Simulation summary

defect chalcopyrite CdAl2Te4 (I-4, No. 82) by r2SCAN with independent particles and HSE06's gap → polarization anisotropy of the absorption onset 0.17 eV, high-frequency dielectric constant ε_∞ in the independent-particle approximation 7.35, theoretical maximum solar cell efficiency for a film 500 nm thick 7.1 %, absorption coefficient at 589 nm 0.00 per μm
NbMo3 (Immm, No. 71) by r²SCAN → spin polarization of the current (negative for minority spin) 0.00 %, lowest intraband plasma frequency over all polarization directions 6.95 eV, largest plasma energy ħω_p along any direction 7.78 eV, bulk resistivity times mean free path, ρ_0λ 8.0 10⁻¹⁶ Ω m², best-axis ρλ product 7.2 10⁻¹⁶ Ω m², highest ρλ among the transport axes 9.3 10⁻¹⁶ Ω m²
Nb2C (P-3m1, No. 164) by r²SCAN → shear modulus G 96 GPa, Young's modulus of elasticity 252 GPa
Zn2SiO4 phase II by r2SCANh, of the electrons alone, at long wavelengths → birefringence magnitude 0.019, refractive index n 1.759 [lab value: Zn2SiO4 (willemite, R-3): refractive index 1.69 (at 589 nm, single value); Zn2SiO4 (β): size of the birefringence 0.009 (at 589 nm)]
NiCrO4 (Cmcm) by r²SCAN → bulk modulus 88 GPa
Li2PtH6 (Fm-3m, No. 225) by r²SCAN → volume per atom 8.3 Å³ per atom
Mn5Co6Ga (P-3m1, No. 164) by PBEsol → intrinsic (phonon-limited) resistivity along the easy transport direction at 300 K 85.98 uOhm cm, magnitude of the mean phonon-limited current spin polarization 0.00 %, largest phonon-limited transport spin polarisation along any direction 0.00 %
Zn3In2Te6 (C2), temperature: 300 by r2SCAN+rVV10 → r2SCAN-BTE phonon thermal conductivity at 300 K, maximised over all directions 4.65 W m⁻¹ K⁻¹, κ_L (avg., isotopically pure, 300 K, r2SCAN-BTE) 4.16 W m⁻¹ K⁻¹, 4ph scattering rate Γ_4ph normalised by the total rate for heat-carrying modes at 300 K (BTE with r2SCAN force constants) 11.3 %, r2SCAN BTE mean free path Λ_50 at 50% thermal conductivity accumulation at 300 K 100.3 nm, κ_ph,a (300 K, r2SCAN BTE) 4.50 W m⁻¹ K⁻¹, b-axis lattice thermal conductivity at 300 K from the Boltzmann transport equation with r2SCAN 3.32 W m⁻¹ K⁻¹
Heusler Co2VGa by r²SCAN → heat of formation -0.32 eV/atom [lab value: formation enthalpy -113.6 kJ/mol (powder, 298 K, high-temperature direct synthesis calorimetry)]
InB3O6 (Pca21), temperature: 300 by Boltzmann equation in r2SCAN → r2SCAN direction-averaged lattice thermal conductivity κ_L at 300 K 5.38 W m⁻¹ K⁻¹, mean relative spectral width of the phonon modes at 300 K from Boltzmann transport theory at the r²SCAN level 1.18 %, relative coherence contribution to the lattice thermal conductivity at 300 K (BTE, r2SCAN) 10.21 %
CdGa4Sb4S (R3m, No. 160) by r2SCAN+rVV10 → calculated energy gap 0.41 eV
Ho4Mn3RuSi4 (P-4m2) by r2SCAN, from the optical spectrum → free-carrier plasma frequency ω_p 1.75 eV
Cu2ZnSiTe3S (Cm), temperature: 300 by r²SCAN → r2SCAN-BTE phonon thermal conductivity at 300 K, maximised over all directions 6.41 W m⁻¹ K⁻¹, κ_L (avg., isotopically pure, 300 K, r2SCAN-BTE) 6.11 W m⁻¹ K⁻¹, 4ph scattering rate Γ_4ph normalised by the total rate for heat-carrying modes at 300 K (BTE with r2SCAN force constants) 12.2 %, r2SCAN BTE mean free path Λ_50 at 50% thermal conductivity accumulation at 300 K 115.3 nm, κ_ph,a (300 K, r2SCAN BTE) 6.01 W m⁻¹ K⁻¹, b-axis lattice thermal conductivity at 300 K from the Boltzmann transport equation with r2SCAN 6.41 W m⁻¹ K⁻¹
Ni8Pd3As4 (Fm-3m, No. 225) by r²SCAN → intermediate principal plasma energy normalized to the largest 1, solar absorptance α_s (flat surface) 42 %, luminous transmittance in daylight (10 nm film) 27 %, plasmonic quality factor −ε_1/ε_2 at 633 nm 0.15, reflectance (633 nm) 55 %, difference in %R between polarizations (λ = 633 nm) 0 points
V6AlSn (Pm-3, No. 200), treated as non-magnetic by r²SCAN → heat of formation -0.12 eV/atom
Cu2NiTeO6 (I212121, No. 24) by r2SCAN+U with independent particles and r2SCAN+U's gap → polarization anisotropy of the absorption onset 0.15 eV, high-frequency dielectric constant ε_∞ in the independent-particle approximation 4.99, absorption coefficient at 589 nm 5.66 per μm, theoretical maximum solar cell efficiency for a film 30 nm thick 8.17 %
LiSr3Sn (Cmcm, No. 63) by r2SCAN+rVV10 → width of the energy window where the principal components of Re ε differ in sign 0.00 eV, CIELAB chroma C*_ab 4, L* 73, CIELAB a* 2, b* (yellowness/blueness) 3, lowest plasma energy ħω_p over all polarisations 1.93 eV
zinc-blende GaAs by r²SCAN → r2SCAN electron-phonon coupling constant λ at a doping of 0.1 holes per atom 0.31, logarithmic average phonon frequency ω_log at 0.1 holes per atom in r2SCAN 16.8 meV, superconducting T_c from an anisotropic r2SCAN calculation at a hole concentration of 0.1 per atom 0.1 K, r2SCAN-calculated critical temperature for superconductivity at a hole doping level of 0.1 per atom 0.1 K
LiZn2GaS4 (I-42m, No. 121), temperature: 300 by PBEsol → c-axis lattice thermal conductivity at 300 K (BTE, PBEsol) 16.31 W m⁻¹ K⁻¹
Sr7SiN6 (Pbcn) by r²SCAN → shear modulus G 44 GPa, Young's modulus of elasticity 109 GPa
MgFeCrO4 (Imma, No. 74), temperature: 300, mass of: Mg, mass: 137.3 by Boltzmann equation in the hybrid HSE06, with Mg's mass set to 137.3 (remark: without scattering by spins) → orientationally averaged κ_ph at T = 300 K from the BTE with HSE06 force constants and an artificial mass for one element 23.09 W m⁻¹ K⁻¹, largest eigenvalue of the κ_l tensor at 300 K (Peierls–Boltzmann equation, HSE06, mass of one species rescaled) 24.56 W m⁻¹ K⁻¹, phonon thermal conductivity κ_ph in the lowest-κ direction at 300 K, from the Boltzmann equation with the HSE06 hybrid functional and a modified mass for one element 22.33 W m⁻¹ K⁻¹, ratio of maximum to minimum directional lattice thermal conductivity at 300 K from the Boltzmann transport equation with HSE06 and a modified atomic mass for one element 1.10, average isotopically pure lattice thermal conductivity at 300 K (BTE, HSE06, atomic mass of one element changed) 24.42 W m⁻¹ K⁻¹, HSE06 phonon BTE thermal conductivity in the a direction at 300 K with a modified mass for one atomic species 22.37 W m⁻¹ K⁻¹
Na3Nb4O12 (P1, No. 1) by HSE06 → calculated energy gap 0.00 eV
Cu2CdGeTeS3 (Cm, No. 8) by strained cells' stresses (r2SCAN+rVV10) → input longitudinal modulus for the AMSET calculation 107 GPa
CaTi2Rh3 (P4/mmm) by r²SCAN → heat of formation -0.75 eV/atom
Zr3Ga5 (Cmcm), (112) surface by r²SCAN → specific surface energy 1.58 J/m^2
In3CrO6 (Ia-3, No. 206), temperature: 300 by Boltzmann equation in PET-OMat, on a structure that the potential relaxed and DFT didn't → MLIP-predicted mean relative line width of the phonon modes at 300 K from the Peierls-Boltzmann equation 1.32 %, wave-like tunneling fraction of κ_L at 300 K from the Boltzmann transport equation with a machine learning potential 5.12 %, relative weight of the four-phonon channel in the scattering of phonons that carry heat, from MLIP-based Boltzmann transport at 300 K 2.2 %, phonon mean free path at which the normalized cumulative κ_L reaches 0.5 (BTE with an MLFF, T = 300 K) 138.4 nm
Sc2InN (P63/mmc, No. 194) by fully quasi-harmonic phonons in HSE06 (with r2SCAN's k-mesh correction) → average linear thermal expansion coefficient at 300 K (HSE06, full QHA) 9.7 ppm/K
Sr11In3Ga4 (Fm-3m, No. 225) by PBEsol → heat of formation -0.37 eV/atom
Lu2SeS2 (Immm) by r2SCAN's bands fitted to HSE06's (with spin-orbit coupling) → HSE06+SOC band gap of the bands used 2.42 eV
Ti3VC4 (Cmmm, No. 65) by r2SCAN, for the best-conducting or the mean polarisation (remark: above a zero of ε1 at 1.03 eV that is too damped to count) → lowest plasmon energy for the most conductive or the average polarisation 12.22 eV
TcRu (P-6m2) by r²SCAN → volume per atom 13.8 Å³ per atom
Sc2TeI2 (R-3m, No. 166), (0001) facet by r2SCAN+rVV10 → specific surface energy 0.12 J/m^2